First-principles data

HSE06@PBE predicts that Cd3ZnSe2Te2 (space group Cm) (-3% uniaxial strain along [001]) has a theoretical min. direct gap of 1.291 eV. HSE06 predicts that TiSiO4 (space group Cmmm) (-0.8% biaxial strain in the (010) plane) has a theoretical min. direct gap of 2.594 eV. PBE gives the magnesium mercury selenide MgHgSe2 (space group P3m1) an E_form of -0.71 eV per atom. r2SCAN gives a nanosheet of SnTiS2Se2 (remark: doubtful) an E_vac − E_F of 6.16 eV. PBE predicts that IrCu (space group P-6m2) (+1.5% biaxial strain in the (0001) plane) has a min. optical phonon freq. at Γ (imag. as negative) of 108.3 cm^-1. PBEsol gives Ag2Cu2Al (space group I4mm) (-1.6% biaxial strain in the (001) plane) a volume of 14.1 Å³ per atom. PBE gives the iron nickel boride Fe2NiB3 (space group Cmcm) (-1.5% biaxial strain in the (001) plane) an electronic density of states near the Fermi level (within about 0.4 eV) of 0.521 states/eV per atom, a spin polarisation in the vicinity of the Fermi level of -17.38 %, a maximum spin magnetic moment on a single atom of 0.627 μB, a ΔE vs. the undeformed cell of 4.132 meV per atom and an average in-plane normal stress (+ tensile, − compressive) of -6.013 GPa. GFN1-xTB (tight binding) gives the tungsten molybdenum rhenium sulfide W2MoReS8 (space group Pmm2) (remark: doubtful: it relaxed to a cell whose proportions differ from the given one's by over 8%) a volume of 17.3 Å³ per atom. LAK predicts that Pb4SnSeTe4 (space group P4mm) (remark: doubtful) has an electronic density of states near the Fermi level (within about 0.2 eV) of 0.361 states/eV per atom. PW91 gives the gallium telluride GaTe (space group Pm-3m) an average v_F of 8.498 10⁵ m/s. In experiments on WS2 (P63/mmc), the Young's modulus is 302.4 GPa (monolayer). LDA gives WS2 (space group P63/mmc) (on the lattice of WSe2) a G_Hill of 22.17 GPa, a modulus of elasticity (Hill average) of 50.74 GPa, an elastic stiffness c11 of 180.3 GPa, an elastic stiffness c12 of 39.89 GPa and an elastic stiffness c13 of -5.71 GPa. GFN1-xTB (tight binding) gives the indium gallium nitride InGaN2 (space group Cm) (-1.5% uniaxial strain along [001]) a ΔE vs. the undeformed cell of 1.224 meV per atom and a stress along the uniaxial loading direction (positive for tension) of -1.569 GPa. r2SCAN gives CdAlS2Cl (space group P2/m) (at 4.5 GPa) a theoretical energy band gap of 1.99 eV. SevenNet-l3i5 (machine-learned potential) predicts that Bi2CTe (space group Cm) has a min. optical phonon freq. at Γ (imag. as negative) of 55.86 cm^-1. r2SCAN predicts that Cd2SSe (space group I2_12_12_1) (-2% biaxial strain in the (001) plane) has a theoretical min. direct gap of 1.231 eV. In experiments on GeO2 (P42/mnm), the band gap is 4.6 eV (rutile, single crystal, spectroscopic ellipsometry). HSE06@PBE gives rutile GeO2 (started as rutile) a theoretical energy band gap of 3.17 eV.